Simulation summary

At the r2SCAN+rVV10, from the Fermi surface level, TaC [P63/mmc] shows a mean plasma frequency of 3.81 eV. Measurements on TaC (Fm-3m) find a plasma energy of 7.9 eV (fit to optical phase data).
According to HSE06 hybrid DFT, AlBO3 [Cc] has a volume of 10.0 Å³ per atom. Experimentally, AlBO3 (R-3c) has a volume of 7.91 Å³/atom (diffraction).
According to r2SCAN meta-GGA, CaBi3O6 [R-3] has a contrast of the reflectance between polarisations at 633 nm of 6 points, a mean ε2 of the transitions between bands from 800 to 2500 nm of 1.1, a mean absorption of a small sphere in water from 700 to 1350 nm of 12.7 μm² per μm³ and a mean absorption of a small sphere in water from 400 to 700 nm of 5.5 μm² per μm³.
According to r2SCAN meta-GGA, the (101) surface of Ca3LaHfTaO9 [P21/c] has a surface energy of 1.21 J/m².
At the r2SCAN+rVV10 level, Ba2AuAs [R-3m] shows an energy of formation of -1.06 eV per atom.
According to the Bethe-Salpeter equation (on r2SCAN's bands), GaBCH3F3 [P-3m1] (gap: G0W0) has a binding energy of the lowest singlet exciton by the Bethe-Salpeter equation of 1.899 eV, a height of the first bright exciton above the lowest singlet of 222 meV, a separation of the lowest singlet from the first that isn't dark of 222 meV, a total oscillator strength of the first bright exciton of 4.95 per nm³, a best-polarised oscillator strength of the first bright exciton of 7.4 per nm³ and a height of the lowest singlet exciton above the lowest triplet of 2161.9 meV.
According to r2SCAN meta-GGA, Sc2SbSe [Pmmn] has a net moment of 0.00 μB per atom.
According to rev-vdW-DF2, HfGeTe4 [Pmn21] has a density of 6.51 g/cm³ and an energy above competing phases of 25 meV/atom. In the lab, HfGeTe4 (orthorhombic, Cmc21) shows a density of 7.35 g/cm³ (113 K, X-ray density).
According to r2SCAN meta-GGA, Nb3Ge [P42/n] has a bulk modulus of 185 GPa.
According to r2SCAN meta-GGA, the (211) surface of PaB12 [Fm-3m] has a surface energy of 3.08 J/m².
At the r2SCAN meta-GGA level, the (331) surface of Li2PtAl [F-43m] shows a surface energy of 1.05 J/m².
At the r2SCAN+U level, K4Cu3O2(BO3) [P-4] shows an energy of formation of -1.53 eV per atom.
According to r2SCAN meta-GGA, Mg2InSbN4 [I-42m] has a volume of 13.9 Å³ per atom.
According to r2SCAN+rVV10, Hg2CdSeS2 [Cmc21] has a shear modulus of 14 GPa and a Young's modulus of 38 GPa.
At the r2SCAN meta-GGA level, Ga3P3N8 [P-1] shows an energy of formation of -0.56 eV per atom.
According to r2SCAN meta-GGA, TlZn3O4 [I-42m] (remark: the magnetic order is undecided) has a net moment of 0.07 μB per atom.
At the r2SCAN meta-GGA level, the (201) surface of RbAg2Au3 [Cmmm] shows a work function of 3.58 eV.
At the r2SCAN meta-GGA level, Zr4C3Cl2 [P-3m1] shows a density of 5.32 g/cm³, an energy above competing phases of -2 meV/atom, a cohesive energy of 6.77 eV/atom and a states at Fermi level of 0.16 per eV per atom.
At the r2SCAN meta-GGA level, YTa3N6 [P21/m] shows a density of 10.47 g/cm³, an energy above competing phases of 58 meV/atom and a cohesive energy of 7.05 eV/atom.
At the r2SCAN meta-GGA level, BaIr2B2 [I4/mmm] shows a bulk modulus of 110 GPa.
At the r2SCAN meta-GGA level, Cu2Mn3S4 [Cc] shows a volume of 18.9 Å³ per atom.
At the Boltzmann equation in r2SCAN+rVV10 level, CrBS3 [R-3c] (temperature: 300) (remark: without scattering by spins) shows a mean lattice thermal conductivity in r2SCAN with dispersion forces at 300 K of 17.4 W/(m K), a lattice thermal conductivity in its worst direction at 300 K by the Boltzmann equation in r2SCAN of 16.96 W/(m K) and a ratio of the best direction's lattice thermal conductivity to the worst's at 300 K by the Boltzmann equation in r2SCAN of 1.07.
According to r2SCAN+rVV10, quasi-harmonic to first order, cubic Na3Bi has a mean linear thermal expansion at 300 K by r2SCAN of 43.8 10⁻⁶/K, a mean Grüneisen parameter at 300 K by r2SCAN of 1.90 and a thermal pressure coefficient at 300 K by r2SCAN of 2.80 MPa/K.
According to Boltzmann equation in PET-MAD, on a structure that the potential relaxed and DFT didn't, Zn2AsN3 [Cc] (temperature: 300) has a share of the lattice thermal conductivity that is tunnelling between modes at 300 K by the Boltzmann equation in a learned potential of 0.72 %, a share of the heat-carrying phonons' scattering that is by four-phonon collisions at 300 K by the Boltzmann equation in a learned potential of 3.9 %, a free path beyond which half of the heat is carried at 300 K by the Boltzmann equation in a learned potential of 231.1 nm, a lattice thermal conductivity along a at 300 K by the Boltzmann equation in a learned potential of 39.55 W/(m K), a lattice thermal conductivity along b at 300 K by the Boltzmann equation in a learned potential of 33.98 W/(m K) and a lattice thermal conductivity along c at 300 K by the Boltzmann equation in a learned potential of 38.18 W/(m K).